PaFeSb (F-43m) by r2SCAN meta-GGA -> volume 21.3 Å³ per atom
Ta2V3Si (P63/mmc) by r2SCAN meta-GGA -> energy of formation -0.37 eV per atom
Cs2Ni(O2)2 (Immm) by r2SCAN+U -> net moment 0.00 μB per atom
gamma-GeTe by r2SCAN+rVV10 -> shear modulus 32 GPa, Young's modulus 70 GPa [observed: GeTe (R3m): shear modulus = 20 GPa (resonant ultrasound spectroscopy at room temperature); GeTe (rhombohedral, R3m): Young's modulus = 58.5 GPa (ceramic, 300 K, derived from ultrasonic sound velocities)]
MgPd2Sn (Fm-3m), spin-orbit: if heavy by the bands' velocities (r2SCAN, with PBEsol's spin-orbit correction) -> plasma energy in r2SCAN, with any correction for spin-orbit coupling 7.53 eV
Sc3B3N (P-3m1) by r2SCAN meta-GGA -> density 3.74 g/cm³, cohesive energy 6.26 eV/atom, states at Fermi level 0.25 per eV per atom
K3InP2 (Ibam) by HSE06 hybrid DFT -> energy of formation -0.45 eV per atom
VO2 (I4/m), double counting: following, bands: r2scan, kelvin: 600, wavelength: 633 by r2SCAN+DMFT at 600 K with no U on the anions (remark: as a metal, which may be false) -> gap of the paramagnet in DMFT's optics 0.0 eV, reflectance at 633 nm by DMFT 17 %, absorption coefficient at 633 nm by DMFT 16.6 per μm, weight of the conductivity under 0.5 eV by DMFT, as a share of the bands' 23 %, solar absorptance of a metal's flat surface by DMFT 78 %, daylight transmittance of a metal's 10 nm film by DMFT 76 % [observed: VO2 (phase not stated): band gap = 0.67 eV (semiconducting state, below transition)]
MgCoB4 (Cmmm), spin-orbit: if heavy by r2SCAN meta-GGA -> phonon-limited resistivity at 300 K along the best direction in r2SCAN, with any correction for spin-orbit coupling 13.58 μΩ cm, ratio of the highest to the lowest resistivity by direction in r2SCAN, with any correction for spin-orbit coupling 2.21, phonon-limited resistivity at 77 K by Ziman's formula in r2SCAN, with any correction for spin-orbit coupling 0.59 μΩ cm, rise of the phonon-limited resistivity with temperature at 300 K 0.554 % per K, Drude lifetime of the electrons at 300 K in r2SCAN, with any correction for spin-orbit coupling 33.7 fs, plasma energy in r2SCAN, with any correction for spin-orbit coupling 2.64 eV
Ba4CdSb3O12 (Im-3m) by DFT (PBEsol) -> volume 14.5 Å³ per atom
spinel ZnCo2O4, temperature: 300, grain: 1000 by r2SCAN meta-GGA -> lattice thermal conductivity in its best direction at 300 K by the Boltzmann equation in r2SCAN 57.68 W/(m K), mean lattice thermal conductivity with one isotope of each element at 300 K by the Boltzmann equation in r2SCAN 60.11 W/(m K), share of the heat-carrying phonons' scattering that is by four-phonon collisions at 300 K by the Boltzmann equation in r2SCAN 4.1 %, free path beyond which half of the heat is carried at 300 K by the Boltzmann equation in r2SCAN 217.7 nm, lattice thermal conductivity along a at 300 K by the Boltzmann equation in r2SCAN 57.68 W/(m K), lattice thermal conductivity along b at 300 K by the Boltzmann equation in r2SCAN 57.68 W/(m K)
LiTiS2 (R-3m) by r2SCAN meta-GGA -> volume 16.2 Å³ per atom [observed: LiTiS2 (P-3m1): volume = 16.03 Å³/atom (diffraction)]